Calculated properties

## MgSn5O6 in Cm, no. 8
r²SCAN+D3(BJ) results
harmonic mean of the directional hole effective masses: 0.783 m_0

## MgCdSe2 in P3m1, no. 156
r2SCAN meta-GGA results
calculated minimum direct band gap: 1.833 eV

## RuRhCo8 in P3m1, no. 156, +1% uniaxial strain along [11-20]
DFT (PBE) results
D(E) averaged from about 0.2 eV below to about 0.2 eV above E_F: 1.037 states/eV per atom
spin polarization ratio near the Fermi energy: -37.60 %
maximum local spin moment: 1.742 μB
total energy per atom referenced to zero strain: 0.969 meV per atom
uniaxial normal stress (compression negative): 2.778 GPa

## SrNi5 in P6/mmm, no. 191
PET-OMat-S (machine-learned potential) results
average volume per atom: 14.4 Å^3/atom

## Bi8Te9 in R-3m, +1.5% uniaxial strain along [11-20]
PBE+D3(BJ) results
average volume per atom: 33.9 Å^3/atom
lab value: unstrained Bi8Te9 (R-3m): volume = 34.02 Å³/atom (diffraction)

## VPtSi in F-43m, no. 216
DFT (PBEsol) results
D(E) averaged from about 0.2 eV below to about 0.2 eV above E_F: 0.788 states/eV per atom
avg. Fermi velocity v_F: 1.607 10⁵ m/s
spin polarization ratio near the Fermi energy: 94.65 %
maximum local spin moment: 1.001 μB

## ZnTe in P63/mmc, no. 194
DFT-LDA results
D(E) averaged from about 0.2 eV below to about 0.2 eV above E_F: 0.274 states/eV per atom
avg. Fermi velocity v_F: 5.919 10⁵ m/s

## Cs3La3Si2Br4 in Cc, no. 9, on the lattice of Cs3La3Si2I4
DFT (PBE) results
mean nearest-neighbor separation: 3.196 angstrom
first-shell ⟨d⟩ at the Br site: 3.391 angstrom

## Ba3WO6 in R-3, no. 148
r2SCAN meta-GGA results
average volume per atom: 18.5 Å^3/atom

## Pt8In2Te in P4/mmm, no. 123, -1.5% biaxial strain in the (001) plane
DFT (PBEsol) results
strain component in the direction normal to (001): 2.141 %

## In2Ga3AuSb6 in P3m1, no. 156
PET-MAD-S 1.6 (machine-learned potential) results
lowest q = 0 optical phonon frequency ν_opt (minus sign if imaginary): 21.14 cm-1

## Zn2InGa3O8 in R-3m, no. 166
MACE-MPA-0 (machine-learned potential) results
bulk elastic modulus: 159 GPa

## TiSiO4 in I-4, no. 82
MACE-MPA-0+D3(BJ) (machine-learned potential) results
formation energy per atom: -3.00 eV atom⁻¹

## InAl4 in R-3m, no. 166
PET-OMat-S (machine-learned potential) results
bulk elastic modulus: 57 GPa

## Co2AgCu2 in C2/m, no. 12, -2% uniaxial strain along [001]
DFT (PBEsol) results
magnetization M: 0.65 μB/atom

## Cs2IrCl3I3 in R3m
DFT (PBE) results
formation energy per atom: -1.05 eV atom⁻¹